Simulation summary

| formula | symmetry | case | theory | remark | result | experiment |
|---|---|---|---|---|---|---|
| alpha-quartz GeO2 | P3221 | - | PBEsol | - | lowest optical phonon at the zone centre (negative if imaginary) 120.3 cm⁻¹; mean electronic relative permittivity 3.176; long-wavelength refractive index (mean over directions) 1.782; birefringence (extraordinary less ordinary index) 0.033 | refractive index 1.735 (quartz), size of the birefringence 0.04 (hexagonal); GeO2 (P42/mnm): electronic permittivity 4.1 (in the basal plane) |
| NbFeBa2O6 | P4/mmm | ordered P4/mmm structure with 33% unlike-atom pairs | WC | not the ground state | calculated band gap 0.00 eV | - |
| SnO | - | free-standing 2D crystal, isotropic in-plane strain of +0.8% | PBE+D3 | - | lowest optical phonon at the zone centre (negative if imaginary) 88.89 cm⁻¹ | - |
| Ag | - | - | PBE | - | density of states within about 0.2 eV of the Fermi level 0.275 states/eV per atom; mean Fermi velocity 13.91 10⁵ m/s; shear modulus (Hill average) 27.37 GPa; Young's modulus (Hill average) 74.73 GPa; elastic constant C11 111.9 GPa; elastic constant C12 82.52 GPa | shear modulus 29 GPa (fcc), Young's modulus 83 GPa (fcc), C11 124 GPa (single crystal, 300 K), C12 89.4 GPa (single crystal) |